First-principles data

TaMoRuCo4Rh [#38], ε = +3% along [100], all other strain components zero / HISS / calculated band gap: 0.00 eV
FePb [P6/mmm], spins up-up-down / AM05 / calculated band gap: 0.00 eV
CSe2 [P42/mnm], at 0.5 GPa / HSE06+D3 / calculated band gap: 2.96 eV
Cd3Dy [#139] / v2-sregTM / calculated band gap: 0.00 eV
Pb3Mg3SSe5 [#156], shear strain of +4.5% between the [0001] and [1-100] directions / revPBE0 / calculated band gap: 1.53 eV
lithium metagermanate [#36], lattice fixed to that of Li2SiO3 / HSE / calculated band gap: 5.86 eV [experimental value: unstrained Li2GeO3 (Cmc21): optical gap = 6.0 eV]
Np2Pt2Sn [#127] / HSE / calculated band gap: 0.00 eV
Ir2CuAl4 [#166], (0001)-plane biaxial strain: +1.5%, cell clamped out of plane / GGA-PBEsol / calculated band gap: 0.00 eV